DFT results

formula	symmetry	case	theory	remark	result	experimental value
orthorhombic SrMgPt	Pnma, orthorhombic	-	r2SCAN	-	atomic volume 24.0 Å³/atom	-
orthorhombic BiOS	Cmce, orthorhombic	(201) facet	r2SCAN+rVV10	perhaps lowered by a distortion	γ_surf 0.57 J m-2	-
monoclinic Hg2CdS3	Cc, monoclinic	-	r2SCAN+rVV10	-	ρ 6.64 g/cc; decomposition energy ΔEd (compound minus competing phases) 32 meV/atom; cohesive energy 2.40 eV atom⁻¹	-
CoSn-type PtTl	-	-	r2SCAN	-	heat of formation -0.17 eV atom⁻¹	-
triclinic Ba8MgNi7F32	P1, triclinic	-	r2SCAN+U	-	atomic volume 14.6 Å³/atom	-
Ti2VO4	Fdd2	-	HSE06	-	calculated energy band gap 1.40 eV	-
BaPd2SnSb	P21/m	(11-1) surface	r2SCAN	-	workfunction 3.81 eV	-
orthorhombic Bi3Se2Br	Cmmm, orthorhombic	-	r2SCAN+rVV10	-	net spin moment 0.00 μ_B/atom	-
tetragonal spinel CuRh2O4	-	-	r2SCAN	-	maximum local magnetic moment 0.43 μB; saturation magnetization 0.15 T; Fermi-level spin polarization magnitude 94 %; FM stabilisation energy against the most favourable competing order 12 meV per magnetic atom	ordered moment 0.56 μB (tetragonally distorted spinel, powder, for Cu, 4 K, neutron scattering)
BaRh5P2	Immm	(121) surface	r2SCAN	-	γ_surf 1.36 J m-2	-
hexagonal CaCoOTe	P63mc, hexagonal	(10-10) facet	r2SCAN+U	-	γ_surf 0.36 J m-2	-
Mn2CoGe	Imm2	-	r2SCAN	-	maximum local magnetic moment 3.51 μB; saturation magnetization 0.00 T; Fermi-level spin polarization magnitude 0.00 %; FM stabilisation energy against the most favourable competing order -44 meV per magnetic atom	Mn2CoGe (F-43m): saturation moment per atom 0.7475 μB (polycrystal, 5 K, SQUID)